Within r2SCAN+rVV10, Nb₂C(201) [Pnma]/Ar(111) [Fm3̄m] (remark: this method failed a lab check: work of separation) is found to have a work of interfacial separation of 0.176 J/m2.
SrTe(100) [Fm3̄m]/PbSe(100) [Fm3̄m] was studied in r2SCAN+rVV10, where its work of interfacial separation equals 0.439 J/m2, its minimum atom–atom distance between film and substrate equals 3.20 Å and its interface dipole equals -0.405 eV.
Within r2SCAN+rVV10, I4/mmm TiH2(101) on F-43m AlP(110) (remark: this method failed a lab check: work of separation) is found to have a work of interfacial separation of 1.29 J/m2.
Within r2SCAN+rVV10, GaAs(110) [F4̄3m]/ZnGa₂O₄(110) [Fd3̄m] is found to have a work of interfacial separation of 1.15 J/m2, a minimum atom–atom distance between film and substrate of 1.93 Å and an interface dipole of -0.0269 eV.
KF(100) [Fm3̄m]/LiO(112̄0) [P6₃/mmc] was studied in r2SCAN+rVV10, where its work of interfacial separation equals 0.541 J/m2, its minimum atom–atom distance between film and substrate equals 1.89 Å and its interface dipole equals -1.81 eV.
ZnSe(110) [F4̄3m]/Sr₂Nb₂O₇(010) [Cmc2₁] was studied in r2SCAN+rVV10, where its work of interfacial separation equals 0.780 J/m2, its minimum atom–atom distance between film and substrate equals 2.08 Å and its interface dipole equals 1.42 eV.
P-3m1 SnSe2(0001) on P-3m1 ZrSe2(0001) was studied in r2SCAN+rVV10, where its work of interfacial separation equals 0.305 J/m2, its minimum atom–atom distance between film and substrate equals 3.79 Å and its interface dipole equals -0.0473 eV.
Within r2SCAN+rVV10 with HSE06 band edges, Li₃P(101̄1) [P6₃/mmc] contacted by NdMg₂(110) [Fd3̄m] (remark: this method failed a lab check: a barrier's change between two metals on one substrate; 4f levels left out) is found to have an n-type Schottky barrier of -0.140 eV and a p-type Schottky barrier of 1.42 eV.
Ir(001) on Sc2Si2O7(111) (thortveitite structure) was studied in r2SCAN+rVV10 (remark: this method failed a lab check: a work of adhesion's change between two substrates), where its work of separation (WoS) equals 1.27 J/m2, its work of adhesion (lesser of the work of separation and twice the metal surface energy) equals 1.27 J/m2 and its θc equals 130 degrees.
Within HSE06 with spin–orbit coupling, the GaAs₀.₁₈₇₅Sb₀.₈₁₂₅–AlAs heterointerface (substrate: In₀.₃₇₅Ga₀.₆₂₅As(001)) is found to have a conduction band offset of the second layer with respect to the first layer of -0.205 eV, a valence band offset of the first layer with respect to the second layer of 1.28 eV, a calculated band gap Eg of the first layer of 0.679 eV and a calculated band gap Eg of the second layer of 1.75 eV.
monolayer MoTe₂ in contact with IrO₂(110) was studied in r2SCAN+rVV10 with HSE06 band edges (remark: this method failed a lab check: a barrier's change between two contacts, against spectra), where its n-type Schottky barrier equals 1.35 eV and its p-type Schottky barrier equals 0.0257 eV.
Within r2SCAN+rVV10, R-3c Al2O3(0001) on P63/mmc WS2(0001), fit 2 is found to have a work of interfacial separation of 0.461 J/m2, a minimum atom–atom distance between film and substrate of 2.71 Å and an interface dipole of 0.380 eV.
Within DFT-r2SCAN, ZnGa2GeP4 in P-42m is found to have a theoretical density of 4.15 g/cm³, a decomposition energy (negative if stable) of 16 meV/atom and a cohesive energy of the solid of 3.46 eV per atom.
Within DFT-HSE06, ordered HgIn₀.₂₅Ga₁.₇₅O₄ in #12 is found to have a HSE06 Fermi surface complexity factor for electrons of 1, an effective mass m* of electrons along the axis of smallest mass from the HSE06 hybrid functional of 0.19 mₑ, a largest principal electron effective mass (HSE06) of 0.22 mₑ, a minimum vertical separation between the two lowest conduction bands near the CBM (HSE06) of 2.33 eV, an assured Nv*K* for electrons (HSE06) of 1 and an assured electron density-of-states effective mass (HSE06) of 0.21 mₑ.
Within r2SCAN+rVV10, GaP(110) [F4̄3m]/NaErS₂(101̄4) [R3̄m] is found to have a work of interfacial separation of 0.684 J/m2, a minimum atom–atom distance between film and substrate of 2.46 Å and an interface dipole of 1.29 eV.
Within r2SCAN+rVV10, BaS(100) [Fm3̄m]/BiOF(001) [P4/nmm] is found to have a work of interfacial separation of 0.505 J/m2, a minimum atom–atom distance between film and substrate of 2.61 Å and an interface dipole of -0.169 eV.
AlAs(110) [F4̄3m] with a Ca₃BiN(110) [Pm3̄m] overlayer was studied in r2SCAN+rVV10 with HSE06 band edges, where its valence band offset of the film with respect to the substrate equals 1.91 eV and its conduction band offset of the film with respect to the substrate equals 0.637 eV.
ordered ZnSn₀.₅Ge₀.₅N₂ in #31 was studied in DFT-HSE06, where its calculated E_gap equals 1.94 eV.
Within r2SCAN+rVV10, KI(100) [Fm3̄m]/CsPbF₃(100) [Pm3̄m] is found to have a work of interfacial separation of 0.364 J/m2, a minimum atom–atom distance between film and substrate of 2.72 Å and an interface dipole of 1.45 eV.
CuInSe₂(101) [I4̄2d] with a GaF₃(011̄2) [R3̄c] overlayer was studied in r2SCAN+rVV10 with HSE06 band edges, where its valence band offset of the film with respect to the substrate equals -5.80 eV and its conduction band offset of the film with respect to the substrate equals 1.22 eV.
Zr₅Ge₃(101̄0) [P6₃/mcm]/ThO₂(110) [Fm3̄m], fit 2 was studied in r2SCAN+rVV10 (remark: this method failed a lab check: work of separation), where its work of interfacial separation equals 1.90 J/m2.
TiN(100) [Fm3̄m]/NaCl(100) [Fm3̄m] was studied in r2SCAN+rVV10 (remark: this method failed a lab check: work of separation), where its work of interfacial separation equals 0.334 J/m2.
Within r2SCAN+rVV10 with HSE06 band edges, Ru(0001) on Y2SiO5(001) (X2 oxyorthosilicate structure) is found to have an n-type Schottky barrier of 3.06 eV.
Within r2SCAN+rVV10, NaF(100) [Fm3̄m]/SiO₂(001) [P4₃2₁2] is found to have a minimum atom–atom distance between film and substrate of 1.61 Å and an interface dipole of -1.41 eV.
MgB₄(101) [Pnma] with a KCl(100) [Fm3̄m] overlayer was studied in r2SCAN+rVV10 with HSE06 band edges, where its valence band offset of the film with respect to the substrate equals -4.94 eV and its conduction band offset of the film with respect to the substrate equals 0.981 eV.
TaS₂(0001) [P6₃/mmc]/Ag(111) [Fm3̄m] was studied in r2SCAN+rVV10, where its work of interfacial separation equals 1.29 J/m2, its minimum atom–atom distance between film and substrate equals 2.60 Å and its contact potential equals 1.67 eV.
Within r2SCAN+rVV10, NbN(101̄0) [P6̄m2]/LiH(100) [Fm3̄m] (remark: this method failed a lab check: work of separation) is found to have a work of interfacial separation of 1.31 J/m2.
BaCuAlSi2S7 in P31 was studied in DFT-r2SCAN, where its bulk elastic modulus equals 42 GPa.
Within DFT-r2SCAN, Rh on Cd2SeTe(110) is found to have an interfacial energy of 0.916 J/m2.
CuSbS₂(001) [Pnma] with a ZnS(101̄0) [P6₃mc] [4H polytype] overlayer was studied in r2SCAN+rVV10 with HSE06 band edges, where its valence band offset of the film with respect to the substrate equals -0.490 eV and its conduction band offset of the film with respect to the substrate equals 1.31 eV.
Within DFT-HSE06, N (nitrogen) in #136 is found to have a calculated E_gap of 9.08 eV. In the lab, N2 (Pa-3) shows an optical gap of 8.5 eV (film, 6 K, VUV absorption).
Within DFT-r2SCAN, the (311) surface of Sc6In2O in Fm-3m is found to have an E_vac − EF of 3.47 eV.